First-principles data

Crystal	Symmetry	System	expt.	Theory	Remark	Result
Rb2Ag4S3	C2/m, monoclinic	Pb-on-Ag substitution (8-fold site), 12.5% Pb	-	DFT-HSE06	-	theoretical widest DOS gap near the Fermi level EF 0.702 eV; theoretical highest occupied to lowest unoccupied eigenvalue gap 0.000 eV
Mg4STe3	Pmn21	Sb substituting for S, 1 in 4	-	DFT-HSE06	-	theoretical widest DOS gap near the Fermi level EF 1.695 eV; theoretical highest occupied to lowest unoccupied eigenvalue gap 1.014 eV; total spin magnetic moment of the cell 1 μB; maximum spin magnetic moment on a single atom 0.444 μB
Ga4NP2As	P-4m2, tetragonal	S-on-P substitution, 1 in 8	-	vdW-DF-cx	-	theoretical widest DOS gap near the Fermi level EF 0.259 eV; theoretical highest occupied to lowest unoccupied eigenvalue gap 0.000 eV
Ga2AlBN4	P-42m	neutral N vacancy, 32-atom cell	-	HSE12s	-	theoretical widest DOS gap near the Fermi level EF 2.890 eV; theoretical highest occupied to lowest unoccupied eigenvalue gap 1.029 eV; total spin magnetic moment of the cell 1 μB; maximum spin magnetic moment on a single atom 0.162 μB
BaCa2MgSi2O8	P-3, trigonal	Sb-on-Si substitution, 1 in 6	-	DD-RSH-CAM	doubtful	theoretical widest DOS gap near the Fermi level EF 3.835 eV
Mg2GeO4	Fd-3m, cubic	Cu-on-Ge substitution, 25% Cu	Mg2GeO4 (spinel, Fd-3m): optical gap = 5.1 eV (film, spectroscopic ellipsometry)	HISS	-	theoretical widest DOS gap near the Fermi level EF 3.476 eV; theoretical highest occupied to lowest unoccupied eigenvalue gap 2.224 eV; total spin magnetic moment of the cell 3 μB; maximum spin magnetic moment on a single atom 1.153 μB
Ca2MnI6	-	sheet	-	DFT-HSE06	-	theoretical widest DOS gap near the Fermi level EF 4.327 eV; theoretical highest occupied to lowest unoccupied eigenvalue gap 4.327 eV; maximum spin magnetic moment on a single atom 4.726 μB
Tl2MnSnTe4	I-42m	-	-	DFT-r2SCAN	not the ground state	theoretical widest DOS gap near the Fermi level EF 0.741 eV; theoretical highest occupied to lowest unoccupied eigenvalue gap 0.741 eV
CdZn7Te8	Cm, monoclinic	-	-	DFT-PBEsol	-	theoretical widest DOS gap near the Fermi level EF 0.938 eV; theoretical highest occupied to lowest unoccupied eigenvalue gap 0.938 eV
Cd3HgZn2Te6	P1, triclinic	neutral vacancy on the Te sublattice (site 2 of 6), 36-atom cell	-	DFT-HSE06	-	theoretical widest DOS gap near the Fermi level EF 1.627 eV; theoretical highest occupied to lowest unoccupied eigenvalue gap 1.627 eV
LiNbO3-type ZnGeO3	R3c	Sn substituting for Ge, 1 in 8	-	DFT-HSE06	-	theoretical widest DOS gap near the Fermi level EF 3.547 eV; theoretical highest occupied to lowest unoccupied eigenvalue gap 3.547 eV
KP2BiS6	P21, monoclinic	neutral vacancy on the P sublattice (site 2 of 2), 40-atom cell	undoped KP2BiS6 (P21): band gap = 2.3 eV (powder, 295 K, UV-vis diffuse reflectance)	DFT-HSE06	-	theoretical widest DOS gap near the Fermi level EF 1.592 eV; theoretical highest occupied to lowest unoccupied eigenvalue gap 1.592 eV; total spin magnetic moment of the cell 1 μB; maximum spin magnetic moment on a single atom 0.476 μB
Mg2Zn2S3Se	R3m	Cd substituting for Zn (next to 4 S), 1 in 8	-	MN12-SX	-	theoretical widest DOS gap near the Fermi level EF 2.963 eV; theoretical highest occupied to lowest unoccupied eigenvalue gap 2.963 eV
Na2AgSbCl6	R3	neutral O interstitial, 40-atom cell	-	HSEsol+SOC	doubtful: the step to a band edge, which was taken from another method's bands, may not hold here	theoretical widest DOS gap near the Fermi level EF 3.196 eV; theoretical highest occupied to lowest unoccupied eigenvalue gap 3.196 eV
Cu2CoCrO4	C2/m, monoclinic	vanadium-on-Cr substitution, 1 in 4	-	DFT-HSE06	-	theoretical widest DOS gap near the Fermi level EF 2.354 eV; theoretical highest occupied to lowest unoccupied eigenvalue gap 2.354 eV; total spin magnetic moment of the cell 1 μB; maximum spin magnetic moment on a single atom 2.569 μB
15R-SiC	R3m	O substituting for C (site 2 of 5), 1 in 35	undoped SiC (15R, R3m): band gap = 2.99 eV (indirect, exciton gap)	optB88-vdW	-	theoretical widest DOS gap near the Fermi level EF 1.924 eV; theoretical highest occupied to lowest unoccupied eigenvalue gap 0.000 eV
In4GaAsSb4	Imm2, orthorhombic	neutral vacancy on the Sb sublattice (site 3 of 4), 30-atom cell	-	DFT-HSE06	-	theoretical widest DOS gap near the Fermi level EF 0.307 eV; theoretical highest occupied to lowest unoccupied eigenvalue gap 0.000 eV
Ra2ZrSnO6	Fm-3m	-	-	DFT-HSE06	-	theoretical widest DOS gap near the Fermi level EF 5.567 eV; theoretical highest occupied to lowest unoccupied eigenvalue gap 5.567 eV
ScCu2InO4	C2/m, monoclinic	-	-	DFT-PBEsol	-	theoretical widest DOS gap near the Fermi level EF 1.182 eV; theoretical highest occupied to lowest unoccupied eigenvalue gap 1.182 eV
Sc2GaAlN4	P2/m, monoclinic	Sn-on-Al substitution, 1 in 4	-	DFT-HSE06	-	theoretical widest DOS gap near the Fermi level EF 2.445 eV; theoretical highest occupied to lowest unoccupied eigenvalue gap 0.000 eV
ReSTe	F-43m, cubic	Rh-on-Re substitution, 1 in 16	-	DFT-HSE06	-	theoretical widest DOS gap near the Fermi level EF 0.410 eV; theoretical highest occupied to lowest unoccupied eigenvalue gap 0.410 eV
antifluorite Na2Se	Fm-3m	S substituting for Se, 1 in 8	-	GW (G₀W₀@PBE)	-	theoretical widest DOS gap near the Fermi level EF 3.661 eV; theoretical highest occupied to lowest unoccupied eigenvalue gap 3.661 eV
YCuSe2	P21/c, monoclinic	Zr-on-Y substitution, 1 in 8	-	HISS	doubtful	theoretical widest DOS gap near the Fermi level EF 1.389 eV
AgCrTiS4	P2/m, monoclinic	neutral antisite Cr on the Ti sublattice, 28-atom cell	-	DFT-HSE06	doubtful: the moment doesn't fit the electron count, so bands are partly filled on this k-mesh	theoretical widest DOS gap near the Fermi level EF 0.804 eV; theoretical highest occupied to lowest unoccupied eigenvalue gap 0.000 eV; total spin magnetic moment of the cell 14.75 μB; maximum spin magnetic moment on a single atom 3.029 μB
HZn2BO4	P21, monoclinic	-	band gap = 5.33 eV (powder, 295 K, diffuse reflectance)	DFT (LDA)	-	theoretical widest DOS gap near the Fermi level EF 2.963 eV; theoretical highest occupied to lowest unoccupied eigenvalue gap 2.963 eV
Ga2Te2BrI	Cm, monoclinic	neutral antisite I on the Br sublattice, 36-atom cell	-	B3PW91	-	theoretical widest DOS gap near the Fermi level EF 2.140 eV; theoretical highest occupied to lowest unoccupied eigenvalue gap 2.140 eV
Cs5Br3I2	C2/m, monoclinic	neutral vacancy on the Br sublattice (5-fold site), 30-atom cell	-	DFT-HSE06	-	theoretical widest DOS gap near the Fermi level EF 3.991 eV; theoretical highest occupied to lowest unoccupied eigenvalue gap 0.307 eV; total spin magnetic moment of the cell 1 μB; maximum spin magnetic moment on a single atom 0.029 μB
CrGa2AlO6	R3, rhombohedral	neutral vacancy on the Ga sublattice (site 2 of 2), 40-atom cell	-	DFT-r2SCAN	-	theoretical widest DOS gap near the Fermi level EF 1.807 eV; theoretical highest occupied to lowest unoccupied eigenvalue gap 0.054 eV
Rb2CdSbH	P21/m, monoclinic	Al-on-Cd substitution, 1 in 6	-	DFT-HSE06	-	theoretical widest DOS gap near the Fermi level EF 1.048 eV; theoretical highest occupied to lowest unoccupied eigenvalue gap 1.048 eV; total spin magnetic moment of the cell 1 μB; maximum spin magnetic moment on a single atom 0.045 μB
Ruddlesden-Popper Sr2TiO4	-	-	band gap = 3.52 eV (powder, 295 K, diffuse reflectance)	MVS	-	theoretical widest DOS gap near the Fermi level EF 2.495 eV; theoretical highest occupied to lowest unoccupied eigenvalue gap 2.495 eV
cinnabar-type HgSe	P3221, trigonal	Ni-on-Hg substitution, 1 in 12	undoped HgSe (F-43m): band gap = 0.0 eV (zero-gap material)	DFT-HSE06	-	theoretical widest DOS gap near the Fermi level EF 1.095 eV; theoretical highest occupied to lowest unoccupied eigenvalue gap 1.095 eV
K2BC3N3	Fdd2, orthorhombic	Se-on-N substitution (4-fold site), 1 in 12	-	DFT-HSE06	-	theoretical widest DOS gap near the Fermi level EF 2.296 eV; theoretical highest occupied to lowest unoccupied eigenvalue gap 2.296 eV; total spin magnetic moment of the cell 1 μB; maximum spin magnetic moment on a single atom 0.329 μB